First-principles data

Within r2SCAN, Hf2TiNi4Ge4 [#71] (uniaxial [010] strain of +0.8%) is found to have a lattice constant a of 3.869 Å, a lattice constant b of 6.466 Å, a lattice constant c of 12.71 Å, a density of 9.715 g/cm³, a mean distance to the nearest neighbour of 2.458 Å and a shortest distance from Ge to its first shell of neighbours of 2.349 Å.
Within r2SCAN, Ag3Al5 [#8] is found to have a lattice constant a of 17.91 Å, a lattice constant b of 2.922 Å, a lattice constant c of 5.017 Å, a density of 5.826 g/cm³, a mean distance to the nearest neighbour of 2.743 Å and a β of the conventional cell of 95.38 °.
Mg2SiO4 [#164] was studied in HSE06, where its lattice constant a equals 5.941 Å, its lattice constant c equals 4.775 Å, its density equals 3.201 g/cm³, its mean distance to the nearest neighbour equals 1.767 Å, its shortest distance from Si to its first shell of neighbours equals 1.614 Å and its longest distance from Si to its first shell of neighbours equals 1.653 Å. In experiments on Mg2SiO4 (forsterite, Pnma), the density is 3.214 g/cm³ (298 K).
Cs2PoI6 [#225] was studied in r2SCAN, where its lattice constant a equals 12.00 Å, its density equals 4.749 g/cm³ and its mean distance to the nearest neighbour equals 3.284 Å. In the lab, it shows a = 11.79 Å (diffraction).
C3H4I2O2 [#14] (at 0.5 GPa) was studied in HSE06+D3, where its lattice constant a equals 12.66 Å, its lattice constant b equals 6.505 Å, its lattice constant c equals 8.732 Å, its density equals 3.076 g/cm³, its mean distance to the nearest neighbour equals 1.290 Å and its shortest distance from I to its first shell of neighbours equals 2.129 Å.
MoPd [#51] (biaxially strained by +4.5% in the (100) plane) was studied in r2SCAN, where its lattice constant a equals 4.330 Å, its lattice constant b equals 2.841 Å, its lattice constant c equals 5.179 Å, its density equals 10.55 g/cm³, its mean distance to the nearest neighbour equals 2.717 Å and its shortest distance from Pd to its first shell of neighbours equals 2.748 Å.
Within r2SCAN, In4GaAlN6 [#143] is found to have a lattice constant a of 5.902 Å, a lattice constant c of 5.538 Å, a density of 6.362 g/cm³ and a mean distance to the nearest neighbour of 2.006 Å.
BeHg3S4 [#215] was studied in HSE06, where its lattice constant a equals 5.645 Å, its density equals 6.821 g/cm³, its mean distance to the nearest neighbour equals 2.300 Å, its shortest distance from Be to its first shell of neighbours equals 2.144 Å and its longest distance from Be to its first shell of neighbours equals 2.144 Å.
NbWRuNi5 [Pmm2] (-3% biaxial strain in the (001) plane) was studied in r2SCAN, where its lattice constant a equals 3.525 Å, its lattice constant b equals 3.638 Å, its lattice constant c equals 7.501 Å, its density equals 11.59 g/cm³, its mean distance to the nearest neighbour equals 2.528 Å and its shortest distance from Ni to its first shell of neighbours equals 2.512 Å.
Within r2SCAN, TiMo3 [#225] (at 5 GPa) is found to have a lattice constant a of 6.246 Å, a density of 9.150 g/cm³, a mean distance to the nearest neighbour of 2.705 Å and a mean distance from the Ti site to its 8 nearest neighbours of 2.705 Å.
Mg3MnO4 [#65] was studied in HSE06, where its lattice constant a equals 6.048 Å, its lattice constant b equals 8.539 Å, its lattice constant c equals 3.008 Å, its density equals 4.102 g/cm³ and its mean distance to the nearest neighbour equals 2.112 Å.
Within r2SCAN, HfScCu2Si2 [#11] (biaxially strained by +1.2% in the (100) plane) is found to have a lattice constant a of 6.425 Å, a lattice constant b of 3.974 Å, a lattice constant c of 7.288 Å, a density of 7.260 g/cm³, a mean distance to the nearest neighbour of 2.517 Å and a shortest distance from Cu to its first shell of neighbours of 2.385 Å.